Simulation summary

CdHgS2 (R3m, #160), +1.5% biaxial strain in the (10-10) plane
functional: ωB97X
calculated band gap: 5.4 eV

VGa (Cmcm, #63)
functional: LDA
calculated band gap: 0.0 eV
measured: VGa (phase not stated): band gap 0 eV (a metal, no gap)

GeCl3 (R-3)
functional: rev-vdW-DF2
calculated band gap: 3.2 eV

Ag7Ga3 (C2/m)
functional: r²SCAN
calculated band gap: 0.0 eV

Cd4SSe3 (Pmm2, #25)
functional: GW (G0W0 from PBE)
calculated band gap: 1.3 eV

ZnTa2O6 (zinc tantalate) (C2, #5), -1.2% biaxial strain in the (001) plane
functional: HSE
calculated band gap: 5.7 eV
measured: unstrained ZnTa2O6 (Pbcn): band gap 4.36 eV

Cd3SSeTe (Imm2, #44)
functional: BLYP+D3(BJ)
calculated band gap: 0.6 eV

Hf2Pt2S6TeSe (P1, #1), on the lattice of Ti2Pt2S6TeSe
functional: r2SCAN+D3(BJ)
calculated band gap: 0.3 eV

ScNbO4 (scandium orthoniobate) (Cmmm, #65), -0.8% uniaxial strain along [100]
functional: GGA-PBEsol
calculated band gap: 2.2 eV
measured: unstrained ScNbO4 (monoclinic wolframite-type, P2/c): band gap 4.8 eV (powder, UV-vis diffuse reflectance)

Cu2AuTe6 (P-31m, #162)
functional: HSE
calculated band gap: 0.0 eV

Ta2RhNi8 (C2/m, #12)
functional: GGA-PBEsol
calculated band gap: 0.0 eV

BaVAs2O8 (C2/m), at 10 GPa
functional: HSE
calculated band gap: 2.8 eV

Ge2SnS2Te (P3m1, #156)
functional: LC-ωPBE
calculated band gap: 3.6 eV

CsInVCl6 (P312, #149), spins 90° spiral
functional: LDA
calculated band gap: 0.3 eV

Ga2Al2NAs3 (P-4m2, #115)
functional: GGA-PBEsol
calculated band gap: 0.4 eV

ScAgZn6 (Amm2, #38)
functional: GGA-PBEsol
calculated band gap: 0.0 eV

RbFeF6 (R-3m)
functional: GGA-PBEsol
calculated band gap: 1.5 eV

ZrTa2Si2 (P4/mbm, #127)
functional: LDA
calculated band gap: 0.0 eV

GaBP2 (P3m1, #156)
functional: evGW0@r2SCAN
calculated band gap: 1.0 eV

BaSrCrSnO6 (F-43m, #216), +3% biaxial strain in the (001) plane, other dimensions held
functional: PBEsol+DMFT
calculated band gap: 0.3 eV

CAl4Cl6O (R3m, #160), at 1 GPa
functional: r2SCAN+D3(BJ)-ATM
calculated band gap: 2.7 eV

α-As2Te3 (C2/m), -2.4% biaxial strain in the (100) plane
functional: GLLB-SC
calculated band gap: 0.6 eV
measured: unstrained As2Te3 (monoclinic, C2/m): band gap 1.0 eV (0 K)

HfZrCo2B6 (C2/m), on the lattice of HfTiCo2B6
functional: HSE
calculated band gap: 0.0 eV

Ta2Pd4Hg3 (C2/m, #12), on the lattice of Ta2Pd4Au3
functional: GGA-PBEsol
calculated band gap: 0.0 eV